[SevenNet-0 (machine-learned potential)] Bi1 Ga1 In2 Se6 (space group R3, #146): mean atomic volume = 26.9 Å³/atom
[DFT (PBE)] LuAgSSe (space group I41md): mean atomic volume = 22.7 Å³/atom
[r2SCAN meta-GGA] Cu (space group Fm-3m): mean atomic volume = 11.5 Å³/atom; vs experimental value: volume 11.79 Å³/atom (293 K, diffraction)
[PBE+D4] Bi8 Te9 (space group R-3m, #166), (0001) in-plane biaxial strain of +1.5%: mean atomic volume = 34.6 Å³/atom; vs experimental value: unstrained Bi8 Te9 (R-3m): volume 34.02 Å³/atom (diffraction)